HfZrAlN3 (space group P3m1)
functional: PET-OMat-S (machine-learned potential)
bulk elastic modulus: 241 GPa

rhombohedral ordered AlP0.75As0.25 (space group R3m, No. 160)
functional: BLYP
bulk elastic modulus: 70 GPa

CdSiN2 (space group P3m1)
functional: SevenNet-l3i5 (machine-learned potential)
bulk elastic modulus: 138 GPa

MgZn2S2Se (space group P3m1)
functional: SevenNet-0 (machine-learned potential)
bulk elastic modulus: 60 GPa

tetragonal Ba2CuTeO6 (space group I4/mmm, No. 139)
functional: PBEsol
bulk elastic modulus: 97 GPa

orthorhombic YSc2InN4 (space group Pmm2, No. 25)
functional: PET-OMAD-S (machine-learned potential)
bulk elastic modulus: 180 GPa

Mg (space group Fm-3m)
functional: optB88-vdW
bulk elastic modulus: 32 GPa
expt.: Mg (P63/mmc): bulk modulus = 35.4 GPa (300 K)

tetragonal KLaZr2O6 (space group P4/mmm, No. 123)
functional: PBE
bulk elastic modulus: 155 GPa

cubic CoGe (space group Pm-3m, No. 221), at the lattice parameters of CoFe
functional: PBEsol
bulk elastic modulus: 259 GPa

cubic Laves phase LuAl2 (space group Fd-3m)
functional: PET-OMat-S (machine-learned potential)
bulk elastic modulus: 82 GPa

hexagonal WTiSi2 (space group P-6m2, No. 187)
functional: MACE-MPA-0 (machine-learned potential)
bulk elastic modulus: 137 GPa

CoPt2Ni (space group Cmmm)
functional: PET-OMat-S (machine-learned potential)
bulk elastic modulus: 181 GPa

cubic InS (space group Fm-3m, No. 225)
functional: SCAN
bulk elastic modulus: 67 GPa

rhombohedral TiBiCo2O6 (space group R3, No. 146)
functional: PET-OMat-S (machine-learned potential)
bulk elastic modulus: 139 GPa

orthorhombic CoPt3Cu3 (space group Imm2, No. 44)
functional: SevenNet-l3i5 (machine-learned potential)
bulk elastic modulus: 205 GPa

tetragonal ordered W0.5Mo0.5Se3 (space group P4/mmm, No. 123)
functional: PET-OMAD-S (machine-learned potential)
bulk elastic modulus: 80 GPa

Cu
functional: PBEsol
bulk elastic modulus: 168 GPa
expt.: bulk modulus = 133 GPa (typical textbook value)

orthorhombic HfNbSiGe (space group Pmmm, No. 47)
functional: PET-OMat-S (machine-learned potential)
bulk elastic modulus: 137 GPa

rock-salt ScN (space group Fm-3m, No. 225)
functional: LDA
bulk elastic modulus: 221 GPa
expt.: bulk modulus = 221 GPa (powder, synchrotron XRD in a diamond anvil cell to 53.9 GPa)

cubic Cr3PdN (space group Pm-3m, No. 221)
functional: PET-OMat-S (machine-learned potential)
bulk elastic modulus: 151 GPa

orthorhombic NbOTe (space group Cmmm, No. 65)
functional: SevenNet-0 (machine-learned potential)
bulk elastic modulus: 76 GPa

CuCd3 (space group Pm-3m)
functional: PBE
bulk elastic modulus: 63 GPa

rhombohedral Pd3In2PCl (space group R3m, No. 160)
functional: SevenNet-l3i5 (machine-learned potential)
bulk elastic modulus: 64 GPa

L12 ZrIr3 (space group Pm-3m, No. 221)
functional: MACE-MPA-0 (machine-learned potential)
bulk elastic modulus: 273 GPa